First-principles data

We ran DFT-PBEsol on SnSi₄C₅ (space group R3m) and found that its computed maximum gap around the Fermi energy is 0.970 eV and its computed gap between the highest occupied and lowest unoccupied levels is 0.970 eV.
When Li4Al3GaC4 (space group P-43m) is calculated with DFT-PBEsol (remark: doubtful), the E_form is -0.07 eV per atom.
When the (001) surface of Pd (space group Fm-3m) (21.3 Å film) is calculated with DFT-PBEsol, the DOS within ~0.2 eV of E_F is 2.175 states/eV per atom.
When FeNiB (space group Ima2) is calculated with PET-OMat-S (machine-learned potential), the K_0 is 240 GPa.
When an aluminum-for-germanium substitution (Al_Ge) (site 3 of 3) in a sheet of GeAs (germanium arsenide) (8.33% Al-doped) is calculated with DFT (LDA), the work function Φ is 5.54 eV.
We ran DFT-PBEsol on the (11-20) surface of TiP-type ZrAs (space group P63/mmc) (3.8 Å film) and found that its DOS within ~0.2 eV of E_F is 0.542 states/eV per atom.
Measurements on undoped LiMgN (alloy, Fm-3m) find a band gap of 3.3 eV. We ran DFT-PBEsol on a neutral Li vacancy in LiMgN (space group Pnma) (24-atom cell) (remark: doubtful: the moment doesn't fit the electron count, so bands are partly filled on this k-mesh) and found that its computed maximum gap around the Fermi energy is 2.214 eV and its computed gap between the highest occupied and lowest unoccupied levels is 0.000 eV.
We ran DFT-PBEsol on a neutral molybdenum-site vacancy (V_Mo) (site 1 of 2) in δ3-molybdenum mononitride (32 atoms/cell) and found that its average nearest-neighbor outward relaxation at the defect site is -0.002 angstrom and its maximum atomic displacement in the host lattice is 0.127 angstrom.
We ran DFT (LDA) on a neutral nitrogen-site vacancy (V_N) (next to 2 Ge and 1 Si) in Ge₃Si₃N₈ (space group R3) (28 atoms/cell) (remark: doubtful: the moment doesn't fit the electron count, so bands are partly filled on this k-mesh) and found that its net μ_spin per cell is 0.629 μ_B and its maximum spin magnetic moment on a single atom is 0.149 μ_B.
When a two-dimensional (2D) nanosheet of InTe (indium monotelluride) (space group R3m) (layer count 1) is calculated with r²SCAN+D3(BJ) (remark: doubtful: it includes the strain energy of another functional's geometry), the E_form is -0.39 eV per atom.
When NdNi2Si2 (space group I4/mmm) is calculated with DFT-PBEsol, the DOS within ~0.2 eV of E_F is 2.104 states/eV per atom, the spin polarization near the Fermi level is 60.36 % and the maximum spin magnetic moment on a single atom is 2.927 μ_B.
When a sheet of ZrSnS2Te2 is calculated with DFT-r2SCAN, the work function Φ is 5.52 eV.
When Sn₃Si (space group P4̄m2) is calculated with DFT-PBEsol, the unit-cell parameter a is 4.418 angstrom, the unit cell dimension c is 6.300 angstrom, the D_calc is 5.190 g/cm^3, the average distance from each atom to its closest neighbor is 2.676 angstrom and the average distance from Sn to its 4 nearest neighbors is 2.741 angstrom.
In experiments on bulk Al2O3 (θ, C2/m), the band gap is 7.4 eV. When the θ-alumina(100) surface (space group C2/m) (thickness t = 17.4 Å) is calculated with HSE06@PBE, the computed bandgap energy is 6.04 eV.
In the lab, KO3Cl (Pnma) shows a volume of 17.35 Å³/atom (296 K, diffraction). When KO₃Cl (space group Pnma) is calculated with DFT-PBE, the volume per atom is 18.8 Å³ per atom.
When a nitrogen-for-oxygen substitution (N_O) (next to 2 Ru) in Sr₂TiRuO₆ (space group P4/mmm) (16.7% N-doped) is calculated with DFT-PBE, the DOS within ~0.4 eV of E_F is 0.271 states/eV per atom, the spin polarization near the Fermi level is -4.18 %, the net μ_spin per cell is 0.182 μ_B and the maximum spin magnetic moment on a single atom is 0.091 μ_B.
When a neutral carbon-site vacancy (V_C) in hafnium indium carbide MAX phase (32-atom supercell, referenced to the pure elements) is calculated with DFT-PBE, the E_form is 3.38 eV.
We ran HSEsol on the ScCu₂InO₄(010) surface (space group C2/m) (thickness t = 8.1 Å) and found that its computed direct band gap is 1.960 eV.
We ran DFT-PBEsol on a neutral nitrogen-site vacancy (V_N) (next to 2 Hf and 4 Ti) in HfTiN₂ (space group Pmmn) (32-atom supercell, referenced to the pure elements) and found that its E_form is 3.32 eV.
When a two-dimensional (2D) nanosheet of VSn₂SSe₅ (space group Cm) (layer count 1) is calculated with PBE+D3(BJ), the average distance from each atom to its closest neighbor is 2.506 angstrom, the out-of-plane distance between the outermost atoms is 3.055 angstrom, the unit-cell parameter a is 6.470 angstrom and the unit-cell parameter b is 11.26 angstrom.
We ran SevenNet-l3i5 (machine-learned potential) on Hf₆Co₃NiSi₆ (space group Cm) and found that its E_form is -0.88 eV per atom.
When the SrAl₂Si₂(112̄0) surface (space group P3̄m1) (thickness t = 6.3 Å) is calculated with DFT-PBEsol, the surface energy is 0.95 J m-2.
We ran DFT-PBEsol on the (11-20) surface of MoP (space group P-6m2) (11.3 Å film) and found that its DOS within ~0.2 eV of E_F is 0.745 states/eV per atom.
When the (001) surface of LiAlO2 (space group P41212) (6.3 Å film) is calculated with DFT-PBEsol, the average distance from each atom to its closest neighbor is 1.741 angstrom, the distance between the top and bottom atomic planes of the slab is 4.934 angstrom and the shortest interatomic distance d_min is 1.673 angstrom.